Simulation summary

(11-20) Ni1 Sb2 Sn1 surface (space group No. 160), thickness t = 8.3 Å / LDA / work function: 4.67 eV
ordered In0.5Ga0.25Al0.25N (space group No. 156), neutral V_In center (site 1 of 2), 32 atoms/cell / r²SCAN / calculated widest gap near the Fermi level: 0.512 eV / calculated gap between filled and empty levels: 0.512 eV
HgTe (space group P3221), (10-10) surface, 5.5 Å film / PBE / mean distance to the nearest neighbour: 2.893 Å / distance between the film's outermost nuclei: 4.970 Å / shortest distance between two atoms: 2.793 Å
CuP2 (space group P21/c), neutral Cu vacancy, 24-atom cell / PBE / calculated widest gap near the Fermi level: 0.712 eV / calculated gap between filled and empty levels: 0.000 eV [measured: undoped CuP2 (P21/c): band gap = 1.51 eV (optical absorption edge at room temperature)]
MgO (space group Fm-3m), Cu substituting for Mg, 1 in 16 / WC (remark: doubtful: it includes the strain energy of another functional's geometry) / substitution energy: 5.12 eV
Co2Al5 (space group C2/m) / AM05 / calculated band gap: 0.00 eV
cubic germanium telluride (space group No. 225) / PBEsol / bulk modulus: 58 GPa [measured: GeTe (R3m): bulk modulus = 36.7 GPa (resonant ultrasound spectroscopy at room temperature)]
Ga1 In1 S3 (space group No. 1), Pb_In center (4-fold site), sublattice concentration 1/6 / r²SCAN (remark: doubtful) / net spin moment of the cell: 0.990 μB
silicon-II, In_Si center, doped with 6.25% indium / r²SCAN+rVV10 (remark: doubtful: it relaxed to a cell whose proportions differ from the given one's by over 8%) / density of states within about 0.4 eV of the Fermi level: 0.253 states/eV per atom
(11-20) ordered Cd0.5Zn0.5Se surface (space group No. 156), thickness t = 6.3 Å / LDA / ionization potential: 5.92 eV
wurtzite AlAs (space group P63mc), (10-10) surface, 10.4 Å film / r²SCAN+D4 (remark: doubtful: it includes the strain energy of another functional's geometry) / surface energy: 0.86 J/m2
(100) sodium iron arsenide surface (space group No. 129), thickness t = 9.7 Å / r²SCAN (remark: doubtful) / work function: 3.33 eV [measured: NaFeAs (P4/nmm): work function = 2.45 eV (on the (001) face, by laser photoemission, on a cleaved crystal)]